Calculated properties

* Bi₂O₂Se [I4/mmm]: DFT-HSE06 volume 18.4 Å³ per atom [experiment: volume 18.49 Å³/atom (diffraction)]
* Sc4NiPd2Zn [R-3m]: DFT-HSE06 theoretical band gap 0.00 eV
* TaNbPd [P4/nmm], (001)-plane biaxial strain: -4.5%: WC density of states within about 0.2 eV of the Fermi level 0.727 states/eV per atom
* InAl₅P₃Sb₃ [P3m1], (0001)-plane biaxial strain: +1.6%: DFT-PBEsol volume 26.0 Å³ per atom